Simulation summary

Calculations on SnCuAg$_{2}$ (Pm, No. 6) (+0.8% uniaxial strain along [010]) with PET-MAD-S 1.6 (machine-learned potential) yield a volume per atom of 17.3 A^3/atom.

With GFN1-xTB (tight binding), we obtain for ZrMoSe$_{4}$ (P$\bar{6}$m2, No. 187) (+2% biaxial strain in the (0001) plane) (remark: doubtful: it relaxed to a cell whose proportions differ from the given one's by over 8%) a volume per atom of 22.7 A^3/atom.

With DFT-PBEsol, we obtain for InGa3O6 (Cm) (-0.5% biaxial strain in the (010) plane) a longest Ga bond length in the first coordination shell of 2.151 Å and a strain component in the direction normal to (010) of 0.154 %.

In the lab, Ge2SSe (alloy, Pnma) at ambient pressure shows a band gap of 1.38 eV (polarised absorption and photoreflectance). Calculations on Ge$_{2}$SSe (R$\bar{3}$m, No. 166) (at 0.5 GPa) with DFT-r2SCAN yield a calculated E$_{g}$ of 0.00 eV.

Calculations on Nb$_{2}$ZrSnS$_{8}$ (P3m1, No. 156) with PBE+D3(BJ) yield an a-axis length of 3.494 Å, a unit-cell parameter c of 22.95 Å, a ρ$_{calc}$ of 4.463 g/cm³, a mean nearest-neighbour (NN) spacing of 2.517 Å, a distance from zirconium to the closest atom in its first coordination shell of 2.529 Å and a longest Zr bond length in the first coordination shell of 2.531 Å.

With MACE-MPA-0 (machine-learned potential), we obtain for ZnMgO$_{2}$ (R3m, No. 160) (+1% biaxial strain in the (0001) plane) a lowest ω$_{opt}$(Γ) (< 0 if imaginary) of 119.6 cm^-1.

Calculations on Pd$_{2}$TiZrSi$_{4}$ (Pm, No. 6) with PET-OMAD-S (machine-learned potential) yield a formation energy of -0.59 eV atom⁻¹.

Calculations on GeSi$_{2}$O$_{6}$ (C2, No. 5) with DFT-PBEsol yield an electron band mass of 0.53 m0.